MACE-MPA-0 (machine-learned potential) run on tetragonal Fe2B in #140, at 16 GPa finished: volume per atom = 8 Å3/atom; vs lab value: Fe2B (I4/mcm) at ambient pressure: volume = 9.24 Å³/atom (diffraction)
DFT-HSE06 run on tetragonal Ru4MoTi3 in #123 finished: calculated E_gap = 0.0 eV
PBE0 run on monoclinic Pt2Cl5F3 in #8 finished: calculated lowest direct bandgap = 2.719 eV
DD-r2SCANH run on ZnTe, +1.5% shear strain between [001] and [110] finished: calculated lowest direct bandgap = 2.444 eV; vs lab value: unstrained ZnTe (F-43m): band gap = 2.26 eV (298 K)
HSE06+BSE run on tetragonal Al2CaSe4 in #97 finished: BSE refractive index at 589 nm = 2.687
DFT-PBEsol run on AgScS2 in P3m1 (remark: without LO-TO splitting) finished: top zone-centre optical mode = 355 1/cm
AM05 run on ZnO, -1.5% biaxial strain in the (10-10) plane finished: energy relative to the unstrained structure = 3.304 meV per atom, mean biaxial stress (tension positive) = -2.781 GPa
DFT (LDA) run on Hf3VC4 in Pm-3m finished: volume per atom = 11 Å3/atom